In2Al4As5Sb [#156]
functional: PET-OMAD-S (machine-learned potential)
volume: 25.6 Å³ per atom

ZrNiAuSi2 [I-4m2]
functional: LDA
volume: 14.8 Å³ per atom

alpha-N [Pa-3], at 2 GPa
functional: rev-vdW-DF2
remark: doubtful: the pseudopotential, basis or grid may have caused an error
volume: 16.4 Å³ per atom

TiTa3C4 [#12]
functional: MACE-MPA-0 (machine-learned potential)
volume: 10.9 Å³ per atom

O [#136]
functional: r²SCAN+rVV10
volume: 15.8 Å³ per atom

Ni2N [#60]
functional: SevenNet-0 (machine-learned potential)
remark: doubtful: it relaxed to a cell whose proportions differ from the given one's by over 8%
volume: 9.4 Å³ per atom

ZnPt4Ni2Pd2 [#44]
functional: HSE06
volume: 14.3 Å³ per atom

RhPt3Cu2Al3 [Pmm2]
functional: r2SCAN
volume: 16.1 Å³ per atom

C14H8AgP6O2 [P-1], at 3 GPa
functional: rVV10
volume: 11.4 Å³ per atom

ZnCdVN3 [#8]
functional: PBEsol
volume: 12.6 Å³ per atom

Ba2MnMoO6 [Fm-3m]
functional: MACE-MPA-0 (machine-learned potential)
volume: 14.5 Å³ per atom
experimental value: volume = 13.69 Å³/atom (diffraction)

BaAu2 [#191]
functional: PET-OMat-S (machine-learned potential)
volume: 29.4 Å³ per atom
experimental value: volume = 27.44 Å³/atom (diffraction)

Ga3InAs4 [#156]
functional: GFN1-xTB (tight binding)
volume: 24.3 Å³ per atom

ZrSi4C3Ge2 [#44]
functional: r²SCAN+rVV10
volume: 14.7 Å³ per atom

HfSSe [P63mc]
functional: LDA
volume: 22.4 Å³ per atom

Rh5Pt [#65]
functional: LDA
volume: 13.5 Å³ per atom

MoPd7 [I4/mmm], -2.25% biaxial strain in the (100) plane
functional: PBEsol
volume: 14.3 Å³ per atom

TiCo2IrSi5 [#156], ε_biax = -1% in the (0001) plane
functional: PBEsol
volume: 13.8 Å³ per atom

AgNi2IO6 [R3], +1% biaxial strain in the (0001) plane
functional: PET-OMat-S (machine-learned potential)
remark: not the ground state
volume: 12.1 Å³ per atom

Sn3Ge12Si [#160]
functional: SevenNet-l3i5 (machine-learned potential)
volume: 25.5 Å³ per atom

C18H8N4O2 [#12], under 2 GPa
functional: HSE06+D3
volume: 9.0 Å³ per atom
experimental value: C18H8N4O2 (C2/m) at ambient pressure: volume = 10.04 Å³/atom (296 K, diffraction)

C3H3IO2 [Cmce]
functional: SevenNet-0+D3(BJ) (machine-learned potential)
volume: 13.1 Å³ per atom
experimental value: volume = 13.97 Å³/atom (213 K, diffraction)

3R-MoSe2 [#160]
functional: rev-vdW-DF2
volume: 20.5 Å³ per atom

Cs2AgCuBr6 [#139], ε_biax = +2% in the (001) plane
functional: vdW-DF-cx
volume: 30.7 Å³ per atom